Simulation summary

CuScF2Cl2 (P4mm, tetragonal)
functional: PBE+D3(BJ)
V/N: 17 A^3/atom

MgB2ZrO6 (R-3, rhombohedral)
functional: DFT (PBE)
V/N: 10 A^3/atom

MgZnO2 (Pmm2, orthorhombic), Pmm2 configuration
functional: rigid-ion Morse (force field)
V/N: 12 A^3/atom

Ni3Pd (P-6m2, hexagonal)
functional: DFT (PBE)
V/N: 12 A^3/atom

WC-type NbN
functional: r2SCAN meta-GGA
V/N: 11 A^3/atom
measured: volume = 10.44 Å³/atom (diffraction)

CuPt-ordered InGaSb2
functional: DFT (PBE)
V/N: 33 A^3/atom

NbMo7 (Im-3m, cubic)
functional: MACE-MPA-0 (machine-learned potential)
V/N: 16 A^3/atom

In3GaN4 (P-43m), +3.6% biaxial strain in the (110) plane
functional: PET-OMat-S+D3(BJ) (machine-learned potential)
V/N: 15 A^3/atom

SnSiO4 (Cmmm, orthorhombic), (001) biaxial strain, ε = -1%
functional: PET-OMat-S (machine-learned potential)
V/N: 10 A^3/atom

Pt5CoSi2Ge (Pm, monoclinic)
functional: DFT (PBEsol)
V/N: 14 A^3/atom

Ti2SiGe (C2/m, monoclinic)
functional: DFT (PBEsol)
V/N: 15 A^3/atom

La2O3 (P6/mmm, hexagonal)
functional: DFT (PBEsol)
V/N: 22 A^3/atom
measured: La2O3 (Ia-3): volume = 18.62 Å³/atom (diffraction)

ZnIn2Te4 (Fd-3m)
functional: DFT (PBEsol)
V/N: 31 A^3/atom

Ag2O3 (Fdd2, orthorhombic), +2.4% strain applied along the [001] axis
functional: PET-OMat-S+D3(BJ) (machine-learned potential)
V/N: 13 A^3/atom
measured: unstrained Ag2O3 (Fdd2): volume = 12.36 Å³/atom (diffraction)

ZnTe (F-43m)
functional: PET-MAD-S 1.6 (machine-learned potential)
V/N: 29 A^3/atom
measured: volume = 28.22 Å³/atom (diffraction)

TaMnCoAl (F-43m, cubic)
functional: DFT-LDA
V/N: 12 A^3/atom

CdSnSe2 (P4/nmm, tetragonal)
functional: rev-vdW-DF2
V/N: 27 A^3/atom

GaBNP (Pmm2)
functional: rev-vdW-DF2
V/N: 16 A^3/atom

Al
functional: PET-OMAD-S (machine-learned potential)
V/N: 16 A^3/atom
measured: volume = 16.60 Å³/atom (diffraction)

MgZn3O4 (Amm2, orthorhombic)
functional: rigid-ion Morse (force field)
V/N: 12 A^3/atom

Fe3Co4Pt (Cmmm, orthorhombic)
functional: EAM (force field)
remark: doubtful: it relaxed to a cell whose proportions differ from the given one's by over 8%
V/N: 11 A^3/atom

K3NaCr2O8 (P-3m1)
functional: DFT (PBEsol)
V/N: 16 A^3/atom
measured: volume = 15.97 Å³/atom (diffraction)

Ag2CoSn (P4/nmm, tetragonal)
functional: DFT (PBEsol)
V/N: 16 A^3/atom

Zr2TiNiSi4 (Pm), -1% uniaxial strain along [010]
functional: PET-OMat-S (machine-learned potential)
V/N: 16 A^3/atom

MgSn2ZnO4 (Pm)
functional: DFT (PBEsol)
V/N: 14 A^3/atom

SnSiGe2 (P3m1, trigonal), at a pressure of 3 GPa
functional: DFT-LDA
V/N: 23 A^3/atom

In2PAs (R3m, rhombohedral)
functional: DFT (PBEsol)
V/N: 27 A^3/atom

TaWAl6 (P4/mmm)
functional: r2SCAN meta-GGA
V/N: 15 A^3/atom

Cs2AgGaCl6 (P-3m1, trigonal), +2.4% strain applied along the [0001] axis
functional: DFT (PBE)
V/N: 33 A^3/atom

EuCo9P4 (I4/mcm, tetragonal)
functional: PBE+U
V/N: 12 A^3/atom

TiAgAl2 (R3m)
functional: EAM (force field)
V/N: 17 A^3/atom

TaTiRe2 (P2/m), -1% biaxial strain in the (001) plane
functional: PET-OMAD-S (machine-learned potential)
V/N: 15 A^3/atom